Crystal  Symmetry  Case  experimental value  Theory  Remark  Result
Nb7Pt  I4/mmm  on the lattice of V7Pt  -  r²SCAN  -  electronic DOS in a window of about ±0.2 eV centered on the Fermi energy 0.617 states/eV per atom
NbRh3  Pm-3m  (110) in-plane biaxial strain of +1.5%  -  r²SCAN  -  electronic DOS in a window of about ±0.2 eV centered on the Fermi energy 0.546 states/eV per atom; average electron speed at the Fermi level 5.332 10⁵ m/s; strain energy 11.17 meV atom⁻¹; mean in-plane stress σ∥ (positive = tensile) 8.040 GPa
TiTaCu  P4/nmm  at 6 GPa  -  vdW-DF-cx  -  electronic DOS in a window of about ±0.2 eV centered on the Fermi energy 0.877 states/eV per atom
Ba3OS2  P-3m1  [1-100] axis strained uniaxially by +1.6%  -  DFT-LDA  -  volume 26.9 Å3/atom
LaFeGe  I4_1md  -  -  HSE  not the ground state  volume 23.5 Å3/atom
HfSn3S3Se5  P3m1  [11-20] axis strained uniaxially by +1.5%  -  r²SCAN+D3(BJ)  -  lowest ω_opt(Γ) (< 0 if imaginary) 14.32 cm-1
LiFeF6  P312  -  -  GGA-PBEsol  doubtful  average electron effective mass 3.90 m0
CGeSi3  R3m  -  -  PET-OMat-S (machine-learned potential)  -  volume 16.7 Å3/atom
Nb5Ni  Cmmm  (001) in-plane biaxial strain of +2%  unstrained Nb5Ni (Fd-3m): volume 16.44 Å³/atom (diffraction)  r²SCAN  -  volume 17.1 Å3/atom
Ce2O2Se  P-3m1  in the Ce2O2S lattice  -  HSE  doubtful  computed E_gap 1.92 eV
CsNaS  P6_3/mmc  -  -  r²SCAN  -  formation enthalpy -1.22 eV per atom
Fr2MoOBr5  I4mm  -  -  HLE17  doubtful  reciprocal of the direction-averaged inverse hole effective mass 2.159 m0
ordered InAs0.8Sb0.2  I-4m2  [001] axis strained uniaxially by +1.6%  -  HISS+SOC  -  computed E_gap 0.34 eV
ordered Hg0.8Cd0.2Se0.2Te0.8  R3m  [11-20], [0001] shear strain component = +1.2%  -  PET-OMat-S+D3(BJ) (machine-learned potential)  -  lowest ω_opt(Γ) (< 0 if imaginary) 14.90 cm-1
15R-ZnS  -  (0001) in-plane biaxial strain of +1.5%  unstrained ZnS (phase not stated): thermal conductivity 0.27 W/(cm K) (300 K, pulse method); unstrained ZnS (wurtzite, P63mc): thermal conductivity 27 W/(m K) (in the basal plane); unstrained ZnS (zincblende, F-43m): thermal conductivity 0.26 W/(cm K) (300 K)  r²SCAN  doubtful: a label or description may not fit the structure that was computed  mean κ_lat (T = 300 K) 27.69 W/m-K; lattice contribution to the thermal conductivity normal to the c axis at 300 K 28.38 W/m-K; phonon thermal conductivity along the c-axis at 300 K 26.31 W/m-K; average lattice thermal conductivity of the isotopically pure crystal at 300 K 29.76 W/m-K
Ge5Sn  Imm2  -  -  N12  -  electronic DOS in a window of about ±0.2 eV centered on the Fermi energy 0.030 states/eV per atom
CoPdGe4  R-3m  -3% biaxial strain in the (0001) plane, other dimensions held  -  vdW-DF-cx  -  electronic DOS in a window of about ±0.2 eV centered on the Fermi energy 0.342 states/eV per atom
LiAlSe2  I4/mcm  -  -  GGA-PBEsol  -  volume 20.5 Å3/atom
Al6PAs3Sb2  P3m1  -  -  GGA-PBEsol  -  bulk elastic modulus 66 GPa
HfAgGe  P-6m2  -  -  mBEEF  -  volume 17.4 Å3/atom
vacancy-ordered double perovskite Cs2SnBr6  -  -  -  HSE  -  computed E_gap 2.52 eV
ordered AgAlS0.5Te0.5Se  C2  -  -  MS0  -  volume 25.0 Å3/atom
ZrS2  I4/m  -  -  HISS  -  computed direct band gap 2.450 eV
ZrN  P6_3/mmc  -  ZrN (Fm-3m): volume 11.99 Å³/atom (diffraction)  r²SCAN-L  -  volume 12.1 Å3/atom